tetragonal Mg1 Pb1 S1 Se1 (I4₁md) was studied in DFT (r2SCAN), where its theoretical band gap equals 1.50 eV.
Within hybrid DFT (HSE06), cubic Ba1 In2 O4 (Fd-3m) (at 1.5 GPa) is found to have a theoretical band gap of 3.13 eV. In experiments on Ba1 In2 O4 (monoclinic, P21/c) at ambient pressure, the band gap is 2.8 eV (powder, diffuse reflectance).
cubic Ba2 Gd1 O6 Ta1 (Fm-3m) (constrained to the Ba₂ScTaO₆ lattice) was studied in DD-r²SCANH, where its theoretical band gap equals 5.41 eV.
layered hexagonal MgMoN₂ was studied in DD-r²SCANH, where its theoretical band gap equals 1.24 eV.
Within hybrid DFT (HSE06), cubic Ag1 Ni1 Ti2 (Fm-3m) is found to have a theoretical band gap of 0.00 eV.
Within DD-RSH-CAM, hexagonal Al1 Ga1 S2 (P-6m2) is found to have a theoretical band gap of 2.75 eV.
Li12Sb3As (Pm-3m) was studied in DFT (PBEsol), where its theoretical band gap equals 0.76 eV.
orthorhombic Al3 As5 Ga1 In1 (Imm2) was studied in DD-r²SCANH, where its theoretical band gap equals 2.01 eV.
Within DFT (LDA), Au3In4 (R-3m) is found to have a theoretical band gap of 0.00 eV.
Within DD-r²SCANH, La2S2Te (Immm) is found to have a theoretical band gap of 3.28 eV.
Within hybrid DFT (HSE06), tetragonal C3 Nb1 V1 W1 (I4mm) (+0.5% uniaxial strain parallel to [100]) is found to have a theoretical band gap of 0.00 eV.
Within WC, hexagonal Ir1 Ru2 (P6₃/mmc) is found to have a theoretical band gap of 0.00 eV.
Within BEEF-vdW, Na2SnZrSe2S2 (P2/m) is found to have a theoretical band gap of 0.00 eV.
Si7C (P-4m2) was studied in MS1 (remark: doubtful: the gap is so narrow that the bands may be crossed or inverted), where its theoretical band gap equals 0.13 eV.
Within HSE03, CuSeO3 (P-1) (at 4 GPa) (remark: not the ground state) is found to have a theoretical band gap of 2.82 eV. In experiments on CuSeO3 (phase not stated) at ambient pressure, the band gap is 3.9 eV.
Within WC, rhombohedral Pb5 S3 Se2 (R-3m) (-4.5% uniaxial strain parallel to [0001]) is found to have a theoretical band gap of 0.00 eV.
Within HISS, Sr2Au3Ge (R-3m) (+1.5% biaxial strain in the (0001) plane) is found to have a theoretical band gap of 0.00 eV.
orthorhombic B2 Cr3 V1 (Fmm2) (-0.8% uniaxial strain parallel to [001]) was studied in DFT (LDA), where its theoretical band gap equals 0.00 eV.
Within GW (G0W0 from r²SCAN), monoclinic Al3 As4 Ga5 P3 Sb1 (Pm) is found to have a theoretical band gap of 1.39 eV.
WC-type TaC (P-6m2) was studied in SCAN, where its theoretical band gap equals 0.00 eV.
Mg3HgO4 (P3m1) was studied in HSEsol, where its theoretical band gap equals 1.37 eV.
Within r²SCAN+D3(BJ)-ATM, orthorhombic Cu2 Rb2 S1 Se1 (Amm2) is found to have a theoretical band gap of 1.77 eV.
Within optB88-vdW, hexagonal Mo1 P1 (P-6m2) ([11-20]–[0001] shear strain: +2.4%) is found to have a theoretical band gap of 0.00 eV. Experimentally, unstrained Mo1 P1 (P-6m2) has a band gap of 0 eV (a metal, no gap).
Cu3Au-type MnPd₃ was studied in DFT (PBEsol), where its theoretical band gap equals 0.00 eV.